First-principles data

Compound; Space group; System; Method; Result; experiment
Al₄As₃Sb; Pmm2, no. 25; lattice parameters set to Ga₄As₃Sb values; HSE06; calculated band gap 1.52 eV; -
ThCdSe₃; Cmcm, no. 63; -; r2SCAN; electron effective mass 0.30 m_e; -
Ga₅AlN₆; P31m, no. 157; -; HSE06@PBE; calculated band gap 3.34 eV; -
w-BN; -; under uniaxial strain of -2.4% in the [11̄00] direction; PBE; "lowest optical phonon at the zone centre (negative if imaginary) 471.4 cm⁻¹; mean electronic relative permittivity 4.615; long-wavelength refractive index (mean over directions) 2.148"; "unstrained BN (cubic, F-43m): electronic permittivity 4.5 (300 K); unstrained BN (zincblende, F-43m): refractive index 2.117 (visible range)"
CdGe2I6; P-3m1; -; LDA; hole mass (harmonic mean over directions) 0.978 m_e; -
ScAl₂N₃; P6₃mc, no. 186; +2.25% shear deformation between [11̄00] and [112̄0]; r2SCAN; "energy relative to the unstrained cell 1.808 meV/atom; shear stress 2.204 GPa"; -
Na₂Cr₃BiO₈; R3̄m, no. 166; -; PBE+U; "lattice constant a 6.209 Å; lattice constant c 15.93 Å"; -
Co4GeSi3; R3; -; rev-vdW-DF2; volume 11.2 Å³/atom; -
CaCO₃; Pnma, no. 62; -; MACE-MPA-0 (machine-learned potential); volume 12.8 Å³/atom; volume 11.35 Å³/atom (diffraction)
Fe₂Pt₃Co₃; P4mm, no. 99; +2.4% equibiaxial strain in (001); LDA; "density of states within about 0.2 eV of the Fermi level 0.975 states/eV per atom; spin polarisation near the Fermi level -34.96 %; largest spin moment on one atom 2.884 μB"; -
AgNbO₃; Cmcm, no. 63; -; PBEsol; calculated smallest direct gap 0.845 eV; AgNbO3 (Pbcm): band gap 2.8 eV (polycrystal, UV-vis absorption)
cubic perovskite PbHfO₃; -; -; PBEsol; electron effective mass 0.26 m_e; -